DFT results

Formula & Symmetry & Method & Atomic volume [Å^3/atom] & measured \\
\hline
BaY2O4 & Pnma & HSE06 & 15.5 & - \\
Cu3GaSe4 & I-42m & r2SCAN & 21.0 & - \\
Ta2V2AuC3 & P6_3/mmc & r2SCAN & 11.9 & - \\
Ba5Bi3O & Pnma & r2SCAN+rVV10 & 39.9 & - \\
TiNb2C2 & C2/c & r2SCAN & 12.9 & - \\
TaSb2 & C2/m & r2SCAN+rVV10 & 22.5 & - \\
Sb4TeSe2 & R-3m & r2SCAN+D4 & 29.7 & - \\
LaZnAl & P6_3mc & r2SCAN & 23.9 & - \\
W3Mo4 & I4/mmm & r2SCAN & 15.7 & - \\
CsLiCrO4 & F-43m & r2SCAN & 19.1 & - \\
Rb2BaNb2O7 & C2/m & r2SCAN & 15.5 & - \\
Sc4Ni2InSi4 & C2/m & r2SCAN & 16.5 & - \\
Zr2SnO6 & P-31m & r2SCAN & 12.3 & - \\
ordered Mg0.75Cd0.25S & Pmn2_1 & HSE06 & 23.4 & - \\
Y2Mo2C3 & C2/m & r2SCAN & 14.8 & - \\
tetradymite-type Bi2Te2Se & R-3m & r2SCAN+D4 & 33.4 & - \\
β-Ge3N4 & - & HSE06 & 12.3 & - \\
Zr5Te6 & P-3m1 & PBEsol & 25.0 & - \\
PdSbAs & P2_13 & r2SCAN+rVV10 & 20.4 & - \\
Sr2ZnN2 & I4/mmm & r2SCAN & 19.0 & volume 19.24 Å³/atom (diffraction) \\
Cs2Ce2Se5 & Cmce & r2SCAN+rVV10 & 31.2 & - \\
Li7Ti12NbO30 & R3 & r2SCANh & 10.3 & - \\
Ca2Al6O11 & Pnnm & PBE0 & 11.4 & - \\
Sb2SiTe4 & R-3m & HSE06+D3 & 28.1 & - \\